Computed values

## 4H-SiC (space group P63mc), -1.5% isotropic strain within the (11-20) plane
MEAM (force field) results
average volume per atom: 10.1 Å³ per atom
observed: unstrained SiC (R3m): volume 10.33 Å³/atom (diffraction)

## NiCo2Ga3 (space group P4/mmm)
r2SCAN results
average volume per atom: 11.7 Å³ per atom

## Zr3Au (space group P4/mmm)
MS-PBEl results
average volume per atom: 21.5 Å³ per atom
observed: Zr3Au (Pm-3n): volume 20.64 Å³/atom (diffraction)

## FeSb2 (space group Pnnm)
revTPSS results
average volume per atom: 19.2 Å³ per atom
observed: volume 20.32 Å³/atom (diffraction)

## ordered MgS0.5Te0.5 (space group P3m1)
CHGNet 0.3.0 (machine-learned potential) results
average volume per atom: 28.3 Å³ per atom

## Nb2CdCl6 (space group C2/m)
HSE06+D3(BJ) results
average volume per atom: 20.5 Å³ per atom

## HfTa3Cr8 (space group P-4m2)
HSE06 results
average volume per atom: 13.7 Å³ per atom

## LaTaO4 (space group I41/a), external pressure of 1.5 GPa
r²SCAN+D3(BJ)-ATM results
average volume per atom: 13.9 Å³ per atom
observed: LaTaO4 (Cmc21) at ambient pressure: volume 13.61 Å³/atom (diffraction)